Calculated properties

HfTi2Se6 [C2/m] by rev-vdW-DF2 -> atomic volume 23.4 Å^3/atom
RuAl2Mo2C5 [R3m] by PBEsol -> atomic volume 9.9 Å^3/atom
Ba2ZnSeO6 [Fm-3m] by HSE06 -> atomic volume 12.6 Å^3/atom
C22H8S6 [P-1], at 1 GPa by rVV10 -> atomic volume 11.3 Å^3/atom [lab value: C22H8S6 (P-1) at ambient pressure: volume 12.17 Å³/atom (298 K, diffraction)]
SrLa2Te2F4 [I4/mmm] by PBEsol -> atomic volume 20.5 Å^3/atom
SnO2 [P63/mmc] by MACE-MPA-0+D3(BJ) (machine-learned potential) -> atomic volume 29.8 Å^3/atom [lab value: SnO2 (P42/mnm): volume 11.92 Å³/atom (diffraction)]
Mn5Fe4Pd [P4/mmm] by PET-OMat-S (machine-learned potential) -> atomic volume 11.9 Å^3/atom
C7H11NO5 [P-1], ε_[010] = +2%, uniaxial by SevenNet-l3i5+D3(BJ) (machine-learned potential) -> atomic volume 8.5 Å^3/atom [lab value: unstrained C7H11NO5 (P-1): volume 9.05 Å³/atom (295 K, diffraction)]